Calculated properties

crystal & symmetry & case & theory & remark & result & experiment \\
\hline
Cu2InAlO4 & P-3m1 & - & GGA-PBE & doubtful & hole effective mass (harmonic mean over directions) 3.100 m0 & - \\
LuAgOSe & I41md & - & MACE-MPA-0+D3(BJ) (machine-learned potential) & without LO-TO splitting & maximum zone-center phonon frequency (no LO-TO splitting) 495 cm-1 & - \\
half-Heusler yttrium palladium bismuthide & - & - & PET-MAD-S 1.6 (machine-learned potential) & - & volume per atom 24.9 Å^3/atom & - \\
TiSiO4 (titanium orthosilicate) & F-43m & at 4 GPa & GGA-PBEsol & - & CBM effective mass 3.37 m0 & - \\
Cs2AgTiF6 & Fm-3m & - & GGA-PBE & doubtful: the average over energy may be far from the value at the Fermi level itself, and can even change the other way & mean density of states in a window of roughly ±0.2 eV centred on EF 0.794 states/eV per atom & - \\
TaS2 (tantalum disulfide) & - & two-dimensional structure & DFT-LDA & - & electron work function 5.25 eV & - \\
CoPd3Si4 & P4mm & - & GGA-PBEsol & - & mean density of states in a window of roughly ±0.2 eV centred on EF 0.245 states/eV per atom & - \\
ZrAg2 & I4/mmm & - & GGA-PBEsol & - & volume per atom 18.3 Å^3/atom & - \\
CsReSe4 & I41/amd & - & HSE & - & theoretical energy gap 1.08 eV & - \\
In2TeSe & - & sheet & GGA-PBE & - & lowest zone-center optical phonon frequency (negative if imaginary) 32.85 cm-1 & - \\
WCo3PtNi3 & P-4m2 & - & GGA-PBEsol & - & mean density of states in a window of roughly ±0.2 eV centred on EF 1.079 states/eV per atom; spin polarization near the Fermi level -42.95 %; maximum local spin moment 0.913 Bohr magnetons & - \\
CoAg2Al & P3m1 & no spin & DFT-LDA & doubtful: it includes the strain energy of another functional's geometry & total energy with respect to the ferromagnetically initialised solution -13.63 meV per Co atom & - \\
2H-SnS2 & P-3m1 & +3% biaxial strain in the (0001) plane & PBE+D3(BJ) & doubtful & low-frequency dielectric constant 17.4 & unstrained SnS2 (P-3m1): static permittivity 6.2 (along c) \\
MgCu2SnS4 & I-4 & +0.75% uniaxial strain along [001] & GGA-PBEsol & - & cell parameter a 5.413 Å; c-axis length 11.10 Å; D_calc 4.067 g/cm3; mean nearest-neighbor separation 2.326 Å; minimum first-shell distance around Sn 2.442 Å; longest Sn bond length in the first coordination shell 2.442 Å & - \\
ordered Sc0.5Al0.5NO4 & C2 & on the lattice of GaAlN2O8 & GGA-PBE & - & mean nearest-neighbor separation 1.462 Å; average distance from the Sc site to its 4 nearest neighbors 2.082 Å & - \\
LuTlPI & R3m & - & PET-OMat-S+D3(BJ) (machine-learned potential) & - & compression modulus 28 GPa & - \\